[HSE06@PBE] trigonal ordered Cd0.5Mg0.5Te (P3m1): calculated electronic band gap = 2.11 eV
[HSE06@PBE] monoclinic ordered Mg0.5Zn0.5Se (Cm), +0.8% (100) biaxial strain: calculated electronic band gap = 2.87 eV
[PET-OMAD-S (machine-learned potential)] tetragonal Si1 Ti1 (I-4m2): heat of formation = -0.31 eV/atom; vs observed: Si1 Ti1 (Pnma): formation enthalpy -145 kJ/mol (direct reaction calorimetry)
[r2SCAN] monoclinic Ge1 Hf2 O8 Zr1 (P2/m), -0.5% (001) biaxial strain: V/N = 11.7 Å^3/atom
[SevenNet-l3i5+D3(BJ) (machine-learned potential)] cubic K3Bi (Fm-3m), +1% uniaxial strain along [110]: strain energy = 0.138 meV/atom, stress along the uniaxial loading direction (positive for tension) = 0.116 GPa
[PBEsol] tetragonal ordered Hf0.2Ti0.8N (I4/m), -1.6% uniaxial strain parallel to [100]: density of states within about 0.2 eV of the Fermi energy = 0.412 states/eV per atom
[PBE] rhombohedral Co1 F3 (R-3c), +3.6% [11-20]/[0001] shear strain: mean NN distance = 1.888 angstrom, shortest center-to-vertex distance in the Co coordination polyhedron = 1.877 angstrom, largest Co–ligand distance in the first coordination shell = 1.911 angstrom
[PET-MAD-S 1.6 (machine-learned potential)] KY2AgO4 (C2/m), -2.4% biaxial strain in the (010) plane: V/N = 14.6 Å^3/atom
[r2SCAN] cubic ZnS: mh* (harmonic average over directions) = 0.394 m₀; vs observed: hole mass 0.59 m_e (zincblende, 300 K)
[PBEsol] rhombohedral C2 Cu1 O6 Sb1 (R-3): heat of formation = -1.14 eV/atom
[r2SCAN] VAsBr (Cmmm): net spin moment = 0.09 μ_B/atom
[PBEsol] orthorhombic Cu1 Pd5 Sn2 (Pmm2): density = 11.24 g/cm3, mean NN distance = 2.727 angstrom, unit-cell parameter a = 4.562 angstrom, cell length b = 5.703 angstrom, c = 4.729 angstrom, average Pd-site bond length (12 nearest neighbors) = 2.797 angstrom